Calculated properties

TaAu3 (P4/mmm)
functional: GGA-PBEsol
DOS within ~0.2 eV of EF: 0.527 states/eV per atom
Fermi velocity averaged over the Fermi surface: 6.733 10⁵ m/s
free-carrier plasma energy averaged over all directions: 6.606 eV
in-plane Drude plasma frequency: 7.206 eV
ωp ∥ c: 5.203 eV
ρ × λ (directional average): 8.664 10⁻¹⁶ Ω m²

SrRu2GeAs (I4mm)
functional: v2-sregTM
DOS within ~0.2 eV of EF: 0.499 states/eV per atom

LiNiAl2 (Fm-3m)
functional: r2SCAN meta-GGA
DOS within ~0.2 eV of EF: 0.242 states/eV per atom
Fermi velocity averaged over the Fermi surface: 9.527 10⁵ m/s
free-carrier plasma energy averaged over all directions: 6.931 eV
ρ × λ (directional average): 10.03 10⁻¹⁶ Ω m²

ScAu2Zn (Fm-3m)
functional: optB88-vdW
DOS within ~0.2 eV of EF: 0.524 states/eV per atom
Fermi velocity averaged over the Fermi surface: 7.006 10⁵ m/s

BaAu2Zn2 (I4/mmm)
functional: GGA-PBEsol
DOS within ~0.2 eV of EF: 0.458 states/eV per atom

Li (Im-3m), +2.4% uniaxial strain along [001]
functional: r2SCAN meta-GGA
DOS within ~0.2 eV of EF: 0.439 states/eV per atom
Fermi velocity averaged over the Fermi surface: 9.278 10⁵ m/s
free-carrier plasma energy averaged over all directions: 6.966 eV
in-plane Drude plasma frequency: 6.975 eV
ωp ∥ c: 6.947 eV
ρ × λ (directional average): 9.643 10⁻¹⁶ Ω m²
experiment: unstrained Li (Im-3m): plasma energy 6.4 eV (by fitting optical data)

BaY2S3 (P-3m1)
functional: HSE06 hybrid DFT
DOS within ~0.2 eV of EF: 0.324 states/eV per atom

Hf2Zn2Sn (Cmmm)
functional: vdW-DF3-opt1
DOS within ~0.2 eV of EF: 0.442 states/eV per atom

TaAu (Cmcm), at the lattice parameters of TaPt
functional: DFT-LDA
DOS within ~0.2 eV of EF: 0.809 states/eV per atom
Fermi velocity averaged over the Fermi surface: 3.954 10⁵ m/s

AgAu5Cd2 (I4/mmm)
functional: HISS
DOS within ~0.2 eV of EF: 0.220 states/eV per atom

HfZrSe2Te2 (Pm)
functional: DFT-LDA
DOS within ~0.2 eV of EF: 0.235 states/eV per atom

Ba2Zn2SiPb (P-6m2), applied [1-100]–[11-20] shear of +0.75%
functional: N12
DOS within ~0.2 eV of EF: 0.417 states/eV per atom
energy difference ΔE with respect to the unstrained lattice: 0.128 meV per atom
shear stress: 0.182 GPa

Ti3Co (Immm)
functional: GGA-PBEsol
DOS within ~0.2 eV of EF: 1.188 states/eV per atom
Fermi velocity averaged over the Fermi surface: 2.430 10⁵ m/s

CoPdNi4 (P3m1)
functional: PBEsol+SOC
DOS within ~0.2 eV of EF: 1.421 states/eV per atom
maximum local spin moment: 1.732 Bohr magnetons
maximum absolute local orbital moment: 0.075 Bohr magnetons

Zn2Pb2AsP2Sb (C2)
functional: GGA-PBEsol
DOS within ~0.2 eV of EF: 0.078 states/eV per atom
G_VRH: 25.50 GPa
polycrystalline Young's modulus (Hill): 66.31 GPa
VRH Poisson's ratio: 0.300
polycrystalline P-wave velocity: 3.746 km s⁻¹
transverse elastic wave velocity in the polycrystal: 2.001 km s⁻¹

LaAuGa2 (R-3m)
functional: r2SCAN+SOC
DOS within ~0.2 eV of EF: 0.427 states/eV per atom
Fermi velocity averaged over the Fermi surface: 5.948 10⁵ m/s

Ti3Cu4Si2 (P-62m)
functional: HSE12s
DOS within ~0.2 eV of EF: 0.374 states/eV per atom

Mo6IrCu (P4/mmm)
functional: HSEsol
DOS within ~0.2 eV of EF: 0.625 states/eV per atom

Zn4SnTe5 (I4/mmm)
functional: HSE06 hybrid DFT
DOS within ~0.2 eV of EF: 0.215 states/eV per atom

TiZrTa2N4 (Pmm2)
functional: r2SCAN meta-GGA
DOS within ~0.2 eV of EF: 0.345 states/eV per atom

WPtCu (P4/nmm), biaxially strained by -2% in the (110) plane
functional: HISS+SOC
DOS within ~0.2 eV of EF: 0.277 states/eV per atom
energy difference ΔE with respect to the unstrained lattice: 9.789 meV per atom
mean biaxial stress (tension positive): -5.901 GPa

BaCaSb2N2 (P-4m2)
functional: HSE06 hybrid DFT
remark: doubtful
DOS within ~0.2 eV of EF: 0.309 states/eV per atom

Nb2Si (I4/mcm)
functional: GGA-PBEsol
DOS within ~0.2 eV of EF: 0.694 states/eV per atom

TaW3N4 (Cmm2)
functional: optPBE-vdW
DOS within ~0.2 eV of EF: 0.457 states/eV per atom

CaHfIr2Al (I-4m2)
functional: DFT-LDA
DOS within ~0.2 eV of EF: 0.478 states/eV per atom

Pt5Ga (P-62m)
functional: r2SCAN meta-GGA
DOS within ~0.2 eV of EF: 0.976 states/eV per atom

CuGeP2 (I-42d)
functional: r2SCAN+rVV10
DOS within ~0.2 eV of EF: 0.490 states/eV per atom

TiNbGaAl (Pmmm), biaxially strained by +2% in the (100) plane
functional: GGA-PBEsol
DOS within ~0.2 eV of EF: 0.517 states/eV per atom
Fermi velocity averaged over the Fermi surface: 5.171 10⁵ m/s
energy difference ΔE with respect to the unstrained lattice: 4.178 meV per atom
mean biaxial stress (tension positive): 2.408 GPa

TaPd2In (P4/mmm)
functional: WC
DOS within ~0.2 eV of EF: 0.655 states/eV per atom
Fermi velocity averaged over the Fermi surface: 4.915 10⁵ m/s

Ti2InN (R-3m)
functional: r2SCAN meta-GGA
DOS within ~0.2 eV of EF: 0.587 states/eV per atom
Fermi velocity averaged over the Fermi surface: 2.642 10⁵ m/s

RhIrNi2Al4 (Pmm2)
functional: AM05
DOS within ~0.2 eV of EF: 0.400 states/eV per atom

Sc2C (R-3m)
functional: GGA-PBEsol
DOS within ~0.2 eV of EF: 0.849 states/eV per atom
Fermi velocity averaged over the Fermi surface: 1.899 10⁵ m/s
free-carrier plasma energy averaged over all directions: 2.350 eV
in-plane Drude plasma frequency: 2.772 eV
ωp ∥ c: 1.095 eV
ρ × λ (directional average): 18.09 10⁻¹⁶ Ω m²